Calculated properties

When the (110) surface of GeSiO4 [C2221] (5.0 Å film) is calculated with r2SCAN meta-GGA, the conduction band minimum below the vacuum level is 3.65 eV.

When InAl2P3 [P3m1, No. 156] is calculated with PBE+D3 (remark: doubtful: it includes the strain energy of another functional's geometry), the enthalpy of formation is -0.51 eV/atom.

We ran PET-OMat-S (machine-learned potential) on Mo3TlTe3 [P6_3/m, No. 176] and found that its cell volume per atom is 27.0 Å³/atom. As measured, it has a volume of 25.20 Å³/atom (diffraction).

When a neutral Si vacancy (next to 3 Nb, 4 Sc and 2 Si) in ScNbSi2 [Pmc21] (32-atom cell, from the pure elements) is calculated with PET-MAD-S 1.6 (machine-learned potential), the formation enthalpy is 2.25 eV.

We ran GGA-PBE on B2 RuAl [Pm-3m] and found that its density of states within about 0.4 eV of the Fermi energy is 0.757 states/eV per atom.

When ordered In0.5Al0.5N [P3m1, No. 156] is calculated with HSE06@PBE, the calculated band gap is 2.05 eV. As measured, In0.5Al0.5N (alloy, wurtzite, P63mc) has an optical gap of 2.56 eV (film, sputtered on sapphire, degenerate n-type 10^20-10^21 cm-3, Burstein-Moss shifted).

We ran PBE+D3(BJ) on neutral v_Sn (site 1 of 3) in ordered Sn0.5Si0.5C [P3m1, No. 156] (36-atom cell) (remark: doubtful: the moment doesn't fit the electron count, so bands are partly filled on this k-mesh) and found that its total magnetization of the cell is 2.249 μB and its maximum spin magnetic moment on a single atom is 0.328 μB.

When Gd4O4SeS [P2/m, No. 10] is calculated with GGA-PBE, the density is 7.495 g/cm3, the average nearest-neighbor distance is 2.439 Å, the average distance from Se to its 6 nearest neighbors is 2.982 Å and the average distance from S to its 6 nearest neighbors is 2.955 Å.

When an ultrathin sheet of Zr2SnPtSe8 is calculated with HSE06 hybrid DFT, the conduction band minimum below the vacuum level is 4.93 eV.

We ran RPBE+D3 on InAlO3 [R32, No. 155] and found that its enthalpy of formation is -2.11 eV/atom.

We ran GGA-PBE on the (010) surface plane of Ba2Sn [Pnma, No. 62] (11.4 Å film) and found that its conduction band minimum below the vacuum level is 2.23 eV.

We ran GGA-PBEsol on neutral O_i in δ-Pd2Al3 (30-atom cell) and found that its displacement d_max of the most displaced host atom is 0.359 Å.